DFT results

r²SCAN+SOC gives the (10-10) surface of WN (P63mc) (5.0 Å film) a vacuum work function of 5.0 eV. In experiments on WN (phase not stated), the work function is 5 eV (capacitor top electrode material). PBEsol+SOC gives Pd$_2$LaGe$_2$(100) (I4/mmm) (6.6-Å-thick slab) a vacuum work function of 4.0 eV. PBEsol predicts that CuAl(10-10) (R-3m) (7.1-Å-thick slab) has a vacuum work function of 4.3 eV. PBEsol predicts that the (110) surface of MnFePdNi (P4mm) (3.8 Å film) has a vacuum work function of 4.6 eV. PBE predicts that pyrite-type PdSe$_2$(010) (9.4-Å-thick slab) has a vacuum work function of 4.9 eV. As measured, PdSe2 (puckered pentagonal layered, Pbca) has a work function of 4.88 eV (film, 20 layers, Kelvin probe force microscopy). PBEsol gives Hf$_3$As$_2$S$_3$(10-10) (P-62m) (18.5-Å-thick slab) a vacuum work function of 4.3 eV. LDA predicts that PtLi(11-20) (P-6m2) (8.3-Å-thick slab) has a vacuum work function of 3.8 eV. PBE gives CoW(11-20) (P-6m2) (4.0-Å-thick slab) a vacuum work function of 4.2 eV. PBEsol gives the (100) surface of AgCuIn4 (I422) (13.5 Å film) a vacuum work function of 4.1 eV. PBE predicts that α-CrSr$_2$O$_4$(001) (I4/mmm) (6.3-Å-thick slab) has a vacuum work function of 2.2 eV. PBE gives NaCl-type LaAs(110) (6.6-Å-thick slab) a vacuum work function of 3.3 eV. PBE gives Mn$_2$CaGe$_2$(100) (I4/mmm) (3.9-Å-thick slab) a vacuum work function of 3.6 eV. PBEsol predicts that rock-salt LaSe(110) (12.8-Å-thick slab) has a vacuum work function of 2.4 eV. PBEsol gives Cu$_2$Ni$_3$(110) (I4/mmm) (7.0-Å-thick slab) a vacuum work function of 4.9 eV. PBE gives Sb$_2$SeTe$_2$(010) (Cm) (6.3-Å-thick slab) a vacuum work function of 4.6 eV. rev-vdW-DF2 predicts that a sheet of GeSb2SeTe3 (R3m) (2 layers) (remark: doubtful) has a vacuum work function of 5.4 eV. PBE gives ordered Zr$_{0.5}$Ti$_{0.5}$Si$_2$(110) (F222) (8.5-Å-thick slab) a vacuum work function of 4.0 eV. WC predicts that hcp Al(0001) (9.4-Å-thick slab) has a vacuum work function of 4.1 eV. Measurements on Al (phase not stated) find a work function of 4.41 eV (one particular crystal face). PBE predicts that Mo$_2$WTaSi$_8$(010) (Cmm2) (3.9-Å-thick slab) has a vacuum work function of 4.4 eV. PBE predicts that Sn$_2$HfCdAu$_2$(11-20) (R3m) (9.2-Å-thick slab) has a vacuum work function of 4.4 eV. PBE gives FeTiS$_2$(10-10) (P-3m1) (11.6-Å-thick slab) a vacuum work function of 4.6 eV. PBEsol gives neutral $\mathrm{Vac_{Se}}$ in a sheet of HfSSe (supercell of 36 atoms) a vacuum work function of 4.9 eV. PBEsol predicts that Nb$_2$Ta$_2$CN$_3$(010) (C2/m) (7.5-Å-thick slab) has a vacuum work function of 4.2 eV. PBEsol gives the (100) surface of Au3CuSn4 (C2/m) (16.1 Å film) a vacuum work function of 4.6 eV.